fluorite-type DyH2: calculated and measured properties

Density. In the lab it is 7.76 g/cm³ (fluorite). Calculations give 7.86 g/cm³ with r2SCAN, 7.76 g/cm³ with PBE and 7.786 g/cm³ with PBEsol.

Lattice constant a. Measurements give 5.201 Å (fcc). Calculations give 5.197 Å with PBEsol.

Volume. Experiment gives 11.72 Å³/atom (diffraction). Calculations give 11.7 Å³/atom with PBEsol, 11.71 Å³/atom with SevenNet-l3i5 (machine-learned potential), 12.09 Å³/atom with TM, 11.59 Å³/atom with r2SCAN and 11.73 Å³/atom with PBE.